DFT results

Calculations on rhombohedral cesium germanium bromide with MACE-MPA-0 (machine-learned potential) yield a shear modulus (Hill average) of 6.13 GPa, a Young's modulus (Hill average) of 15.02 GPa, an elastic constant C11 of 18.35 GPa, an elastic constant C12 of 5.39 GPa, an elastic constant C13 of 5.47 GPa and an elastic constant C33 of 13.42 GPa. With EAM (force field), we obtain for Pd3Au5 (I4/mmm) a shear modulus (Hill average) of 35.57 GPa, a Young's modulus (Hill average) of 99.96 GPa, an elastic constant C11 of 236.1 GPa, an elastic constant C12 of 129.8 GPa, an elastic constant C13 of 162.4 GPa and an elastic constant C33 of 198.9 GPa. Calculations on C4HfTa2W (R3m) with MACE-MPA-0 (machine-learned potential) yield a shear modulus (Hill average) of 197.8 GPa, a Young's modulus (Hill average) of 501.4 GPa, an elastic constant C11 of 611.0 GPa, an elastic constant C12 of 218.2 GPa, an elastic constant C13 of 249.9 GPa and an elastic constant C33 of 578.9 GPa. Calculations on NbO8Zr3 (R-3m) with SevenNet-0 (machine-learned potential) yield a shear modulus (Hill average) of 87.84 GPa, a Young's modulus (Hill average) of 232.3 GPa, an elastic constant C11 of 328.3 GPa, an elastic constant C12 of 142.6 GPa, an elastic constant C13 of 179.2 GPa and an elastic constant C33 of 299.6 GPa. With PET-MAD-S 1.6 (machine-learned potential), we obtain for FNb2 (Fmmm) a shear modulus (Hill average) of 65.26 GPa, a Young's modulus (Hill average) of 171.7 GPa, a Poisson's ratio (Hill average) of 0.315, a longitudinal speed of sound in a polycrystal of 5.830 km/s, a transverse speed of sound in a polycrystal of 3.028 km/s and an elastic Debye temperature of 401.0 K. Calculations on hcp gold (P63/mmc) with PET-OMat-S (machine-learned potential) yield a shear modulus (Hill average) of 12.89 GPa, a Young's modulus (Hill average) of 37.45 GPa, an energy relative to the fcc structure of -0.69 meV/atom, a Poisson's ratio (Hill average) of 0.453, a longitudinal speed of sound in a polycrystal of 2.862 km/s and a transverse speed of sound in a polycrystal of 0.842 km/s. In the lab, Au (Fm-3m) shows a shear modulus of 28 GPa (hard), a Young's modulus of 77 GPa (293 K), a Poisson's ratio of 0.42 and a transverse speed of sound of 1.2 km/s (polycrystal, 295 K). In the lab, Au (cubic, Fm-3m) shows a longitudinal speed of sound of 3.355 km/s (0 K). With PET-OMat-S (machine-learned potential), we obtain for C2NbSi (P3m1) a shear modulus (Hill average) of 58.47 GPa, a Young's modulus (Hill average) of 158.8 GPa, an elastic constant C11 of 317.8 GPa, an elastic constant C12 of 100.4 GPa, an elastic constant C13 of 116.0 GPa and an elastic constant C33 of 383.6 GPa. Calculations on K3NaS2O8 (P-3m1) with PBEsol yield a shear modulus (Hill average) of 20.58 GPa, a Young's modulus (Hill average) of 51.50 GPa, an elastic constant C11 of 65.48 GPa, an elastic constant C12 of 24.58 GPa and an elastic constant C13 of 14.58 GPa. With MACE-MPA-0 (machine-learned potential), we obtain for GeMg3Sb6Si2 (P31m) a shear modulus (Hill average) of 6.32 GPa, a Young's modulus (Hill average) of 17.94 GPa, an elastic constant C11 of 42.68 GPa, an elastic constant C12 of 34.17 GPa, an elastic constant C13 of 30.26 GPa and an elastic constant C33 of 55.49 GPa. With PET-OMAD-S (machine-learned potential), we obtain for AlIn6Sb7 (I-4m2) a shear modulus (Hill average) of 21.53 GPa, a Young's modulus (Hill average) of 55.70 GPa, an elastic constant C11 of 77.43 GPa, an elastic constant C12 of 19.64 GPa, an elastic constant C13 of 36.46 GPa and an elastic constant C33 of 64.71 GPa. With SevenNet-l3i5 (machine-learned potential), we obtain for Cd2PbSe3 (Imm2) a shear modulus (Hill average) of 4.67 GPa, a Young's modulus (Hill average) of 13.47 GPa, a Poisson's ratio (Hill average) of 0.443, a longitudinal speed of sound in a polycrystal of 2.859 km/s, a transverse speed of sound in a polycrystal of 0.918 km/s and an elastic Debye temperature of 96.60 K. With PET-MAD-S 1.6 (machine-learned potential), we obtain for Br6CsTiTl (P3m1) a shear modulus (Hill average) of 4.61 GPa, a Young's modulus (Hill average) of 12.12 GPa, an elastic constant C11 of 28.27 GPa, an elastic constant C12 of 10.87 GPa, an elastic constant C13 of 2.41 GPa and an elastic constant C33 of 16.36 GPa.